Computed values

compound & space group & system & functional & atomic volume [Å³/atom] & lab value \\
\hline
wurtzite CdTe & - & - & SevenNet-0+D3(BJ) (machine-learned potential) & 34.8 & CdTe (F-43m): volume 34.01 Å³/atom (diffraction) \\
rhombohedral ordered In₁.₅Al₀.₅O₃ & R3 & biaxial ε∥ = +0.8%, (0001) plane & DFT (LDA) & 11.4 & - \\